First-principles data

When unstrained AuCuZn2 (Fm-3m) is measured, the volume is 14.26 Å³/atom (diffraction).
Task: estimate the DFT-PBE result for Heusler AuCuZn2 (Fm-3m) (+1% uniaxial strain along [111]).
Answer: volume 15 Å³/atom

Task: estimate the PET-OMAD-S (machine-learned potential) result for cubic PbBrI (F-43m) (at 4 GPa).
Answer: volume 32 Å³/atom

Experimentally, Si3N4 (P31c) has a volume of 10.49 Å³/atom (diffraction).
Q: What does PET-MAD-S 1.6 (machine-learned potential) give for alpha-Si3N4 (P31c)?
A: The volume is 10 Å³/atom.

Task: estimate the PBE+D3(BJ) result for hexagonal TiMoS2Se2 (P-6m2).
Answer: volume 19 Å³/atom